Q: What does HSE06 give for gamma-TeO2 (P212121)?
A: The theoretical band gap is 4.25 eV.
Measurements on TeO2 (α, P41212) find an optical gap of 3.75 eV.

Q: What does r²SCAN+rVV10 give for bismuthinite (Bi2S3)?
A: The theoretical band gap is 1.60 eV.
Experimentally, Bi2S3 (Pnma) has a band gap of 1.3 eV (orthorhombic).

Q: What does HSE06 give for RbGe3As3 (Pnma)?
A: The theoretical band gap is 1.48 eV.

Task: estimate the HSE06 result for K2CaI4 (Pbam).
Answer: theoretical band gap 4.81 eV

Task: estimate the r²SCAN result for MoFe2B4 (Immm).
Answer: theoretical band gap 0.00 eV

Task: estimate the r²SCAN result for Sr3ZnTa2O9 (P-3m1).
Answer: theoretical band gap 3.89 eV

Task: estimate the G0W0 with spin-orbit coupling result for InAsS3 (Cmc21).
Answer: theoretical band gap 1.52 eV

Task: estimate the r²SCANh result for Mg4ZnSe5 (R3m).
Answer: theoretical band gap 3.13 eV

Q: What does HSE06 give for CaCu2S2 (P-3m1)?
A: The theoretical band gap is 2.42 eV.

Task: estimate the r²SCAN result for FeCrO3 (R3c).
Answer: theoretical band gap 1.38 eV
Experiment gives FeCrO3 (alloy, R-3c) a band gap of 1.67 eV (diffuse reflectance at room temperature).

Task: estimate the r²SCAN result for YFe8Ga4 (I4/mmm).
Answer: theoretical band gap 0.00 eV

Q: What does HSE06 give for AgGaSeS (Cc)?
A: The theoretical band gap is 1.80 eV.
Experimentally, AgGaSeS (alloy, I-42d) has a band gap of 2.33 eV (nanostructure, UV-vis absorption edge extrapolation).

Q: What does an optimally tuned hybrid with spin-orbit coupling give for Ag2Ga2Te3S (C2)?
A: The theoretical band gap is 1.65 eV.

Task: estimate the r²SCANh result for TiRhSb (P4/nmm).
Answer: theoretical band gap 0.00 eV

Q: What does HSE06 give for Cr2O(PO4) (C2/c)?
A: The theoretical band gap is 2.68 eV.

Q: What does r²SCAN give for CuPN2 (I-42d)?
A: The theoretical band gap is 2.12 eV.

Q: What does r²SCAN give for AgCuZnSnTe4 (I-4)?
A: The theoretical band gap is 0.00 eV.

Q: What does r²SCAN give for SrMg2O3 (Cmc21)?
A: The theoretical band gap is 3.99 eV.

Q: What does r²SCAN+rVV10 give for NaAlTe2 (I4/mcm)?
A: The theoretical band gap is 1.72 eV.

Q: What does HSE06 give for Mg2GaCr3S8 (R-3m)?
A: The theoretical band gap is 2.38 eV.

Q: What does r²SCAN give for BaYTl2 (Amm2) (non-spin-polarized)?
A: The theoretical band gap is 0.00 eV.

Q: What does GW (G₀W₀@HSE06) give for Ca4Sb2Te (I-42d)?
A: The theoretical band gap is 2.33 eV.

Q: What does GW (G₀W₀@r²SCAN) give for TlGeS2 (Pnma)?
A: The theoretical band gap is 2.56 eV.

Q: What does G0W0 with spin-orbit coupling give for Na2W2O7 (Cmc21)?
A: The theoretical band gap is 3.90 eV.

Q: What does DD-r²SCANH with spin-orbit coupling give for RbNaPbO3 (C2/c)?
A: The theoretical band gap is 3.95 eV.

Q: What does HSE06 give for chalcopyrite MgGeP2?
A: The theoretical band gap is 2.11 eV.
Experimentally, MgGeP2 (sphalerite, F-43m) has a band gap of 2.0 eV.

Q: What does HSE06 give for Cd3Te2S (Imm2)?
A: The theoretical band gap is 1.42 eV.

Q: What does HSE06 give for MnC4N4H20Te2 (P-1)?
A: The theoretical band gap is 2.45 eV.

Task: estimate the HSE06 result for Cs2Li2SiO4 (P-1).
Answer: theoretical band gap 5.53 eV

Task: estimate the DD-RSH-CAM with spin-orbit coupling result for Al2GeSe (I-42d).
Answer: theoretical band gap 1.87 eV

Q: What does HSE06 give for SrS2 (I4/mcm)?
A: The theoretical band gap is 2.35 eV.
In the lab, SrS2 (C2/c) shows a band gap of 2.47 eV (nanostructure, diffuse reflectance).

Q: What does HSE06 give for Zn4BeS5 (I-4m2)?
A: The theoretical band gap is 3.76 eV.